First-principles data

| compound | symmetry | system | method | remark | result | experiment |
|---|---|---|---|---|---|---|
| Pt$_4$GeV | P-6m2, hexagonal | - | DFT (r2SCAN) | - | V/N 15.1 Å³ per atom | - |
| YCrO3 | R-3c | - | DFT (LDA) | not the ground state | V/N 10.4 Å³ per atom | - |
| PbCdS2 | Cm | on the lattice of PbCdSe2 | r2SCAN+rVV10 | - | average nearest-neighbor distance 2.584 Å; mean radius of the first coordination shell around the sulfur site 2.807 Å | - |
| Ta$_3$ZrSi$_4$ | Pmm2, orthorhombic | - | DFT (PBEsol) | - | electronic DOS in a window of about ±0.2 eV centered on the Fermi energy 0.444 states/eV per atom | - |
| BiInSr | P6$_3$/mmc, hexagonal | fixed SrAgBi cell | DFT (PBEsol) | - | electronic DOS in a window of about ±0.2 eV centered on the Fermi energy 0.540 states/eV per atom | - |
| magnesium hafnate (MgHfO$_3$) | Cmce, orthorhombic | - | MACE-MPA-0 (machine-learned potential) | - | lowest optical-branch frequency at the BZ center (negative for an imaginary mode) 95.63 cm-1 | - |
| copper(II) sulphide (CuS) | P6$_3$mc, hexagonal | - | DFT (r2SCAN) | - | electronic DOS in a window of about ±0.2 eV centered on the Fermi energy 0.758 states/eV per atom; average Fermi velocity 4.383 10⁵ m/s | - |
| CdSr$_3$F$_8$ | Pm-3m, cubic | - | HSE06@PBE | - | calculated band-gap energy 6.84 eV | - |
| CoMnP | P-62m, hexagonal | - | MACE-MPA-0 (machine-learned potential) | - | incompressibility 147 GPa | - |
| K$_2$Cs | P6$_3$/mmc, hexagonal | -3% biaxial strain parallel to (0001), zero out-of-plane strain | DFT (LDA) | doubtful | E$_{strain}$ 6.347 meV atom⁻¹ | - |
| Pt$_2$FeMn | Pmmm, orthorhombic | - | DFT (PBEsol) | - | E$_{form}$ -0.32 eV per atom | - |
| tetragonal strontium titanium trioxide | I4/mcm, tetragonal | - | WC | - | calculated band-gap energy 1.86 eV | band gap = 3.2 eV (single crystal, 4.2 K, spectroscopic ellipsometry) |